{"compound": "Mg₃Se₂S", "space_group": "#36", "method": "DFT (PBEsol)", "calculated direct gap Eg,dir [eV]": 2.732}
{"compound": "Ni₃In₂Bi₂", "space_group": "#12", "method": "DFT (PBEsol)", "mean density of states in a window of roughly ±0.2 eV centred on EF [states/eV per atom]": 0.504}
{"compound": "MnTiO3", "space_group": "R3c", "measured": "ordered moment 3.9 μB (for Mn, at 2 K, by neutron diffraction)", "method": "DFT (PBEsol)", "largest local magnetic moment (spin contribution) [μ_B]": 4.155}
{"compound": "(101̄0) Ti₄Al₂CN surface", "space_group": "#164", "system": "film 10.5 angstroms in thickness", "method": "DFT (PBEsol)", "mean density of states in a window of roughly ±0.2 eV centred on EF [states/eV per atom]": 0.717}
{"compound": "(112̄0) SnSi₄C₃Ge₂ surface", "space_group": "#156", "system": "film 5.2 angstroms in thickness", "method": "DFT (PBEsol)", "work function [eV]": 4.68}
{"compound": "SnOS", "space_group": "P213", "system": "(001) surface, 11.5 Å film", "method": "DFT (PBEsol)", "conduction band minimum below the vacuum level [eV]": 5.23}
{"compound": "(110) Al₂Ru surface", "space_group": "#225", "system": "film 8.2 angstroms in thickness", "method": "DFT (PBEsol)", "mean density of states in a window of roughly ±0.2 eV centred on EF [states/eV per atom]": 0.577}
{"compound": "ThRh₂Si₂", "space_group": "#139", "method": "DFT (PBEsol)", "mean density of states in a window of roughly ±0.4 eV centred on EF [states/eV per atom]": 0.518}